Computed values

CaTaBiO₆ [F4̄3m, no. 216]; PBEsol; calculated bandgap: 1.07 eV
hcp copper, +3% biaxial strain in the (11-20) plane, other dimensions held; PBEsol; calculated bandgap: 0.00 eV; vs measured: unstrained Cu (phase not stated): band gap = 0 eV (a metal, no gap)
Ta₂Ag [I4/mcm, no. 140]; PBEsol; calculated bandgap: 0.00 eV
W3MoO12 [I4mm], at 4 GPa; WC; calculated bandgap: 0.34 eV
SnGeSe₄, nanosheet; PBEsol; calculated bandgap: 0.21 eV
zincblende zinc(II) oxide, +1.6% uniaxial strain along [111], other dimensions held; GW (G0W0 from PBE); calculated bandgap: 1.60 eV; vs measured: unstrained ZnO (zinc blende, F-43m): band gap = 3.27 eV
Li3Ge2 [P4/mbm]; PBEsol; calculated bandgap: 0.00 eV
MgGa₂GeN₄ [Pmm2, no. 25], -1% biaxial strain in the (001) plane; PBE; calculated bandgap: 1.04 eV
Hf₃MoC₂N₂ [P4mm, no. 99]; PBE; calculated bandgap: 0.00 eV
InGa₂P₃ [I4̄m2, no. 119], -2.4% uniaxial strain along [100]; HSE06@PBE; calculated bandgap: 1.89 eV
GeSi3O8 [P2/m], -3.6% uniaxial strain along [100]; rev-vdW-DF2; calculated bandgap: 3.98 eV
In₃GaTe₂Se₂ [P3m1, no. 156], +1% uniaxial strain along [1-100], other dimensions held; HSE03; calculated bandgap: 0.59 eV
α-cristobalite-like carbon dioxide; HSE06@PBE; calculated bandgap: 9.02 eV
La₂FeAlO₆ [R3̄, no. 148]; HSE06 (remark: not the ground state); calculated bandgap: 3.72 eV
Cd₃HgTe₄ [Cm, no. 8], -1% biaxial strain in the (100) plane; LDA; calculated bandgap: 0.22 eV; vs measured: Cd0.75Hg0.25Te (alloy, F-43m): optical gap = 1.15 eV (film, electrodeposited as x = 0.72, annealed at 300 C with Hg loss, optical absorption)
TaS₂ (tantalum(IV) sulfide), nanosheet, +1% biaxial strain in its plane; WC; calculated bandgap: 0.00 eV
WSe₂ (tungsten diselenide), nanosheet, +4% biaxial strain in its plane; HSE06; calculated bandgap: 1.63 eV
HfSe₂ (hafnium diselenide) [Fm3̄m, no. 225]; RPBE; calculated bandgap: 0.00 eV; vs measured: HfSe2 (P-3m1): band gap = 1.31 eV (20 K, transmittance and thermoreflectance)
Na₃Fe₃PtO₈ [R3̄m, no. 166], on the lattice of Na3Fe3NiO8; PBEsol; calculated bandgap: 0.00 eV
TiGeSiO₆ [P2, no. 3], -2% uniaxial strain along [010]; HSE06; calculated bandgap: 6.06 eV
VTiSi₂ [Cmmm, no. 65], +3% uniaxial strain along [001]; PBEsol; calculated bandgap: 0.00 eV
cubic calcium fluoride; GW (G0W0 from PBE); calculated bandgap: 10.67 eV; vs measured: band gap = 12.5 eV
PbTiO₄ [Cmmm, no. 65]; PBE; calculated bandgap: 0.45 eV
SrPbTi2O6 [I-42m]; SCAN; calculated bandgap: 2.30 eV; vs measured: Pb0.5Sr0.5TiO3 (alloy): optical gap = 3.55 eV (film)
MgZnSe₂ [R3m, no. 160], +3% uniaxial strain along [0001], other dimensions held; HSE06@PBE; calculated bandgap: 2.47 eV
Mg₂STe [P6₃mc, no. 186]; HSE06; calculated bandgap: 2.38 eV
Cd6SSe5 [Cm]; HSE06@PBE; calculated bandgap: 1.38 eV
CdCoO₂ [R3̄m, no. 166], +1.2% biaxial strain in the (0001) plane; PBEsol; calculated bandgap: 0.00 eV
In2SeS [P3m1]; r2SCAN+D3(BJ); calculated bandgap: 1.03 eV
Mg₄As₂S [P6̄m2, no. 187], P-6m2 order with 100% unlike pairs; r2SCAN; calculated bandgap: 1.08 eV
TiSiO4 [C2], on the lattice of SnSiO4; PBEsol0; calculated bandgap: 6.40 eV
Ba2ZrTiO6 [P4mm]; PBEsol; calculated bandgap: 2.33 eV; vs measured: Ba2ZrTiO6 (alloy, Pm-3m): band gap = 3.3 eV (diffuse reflectance)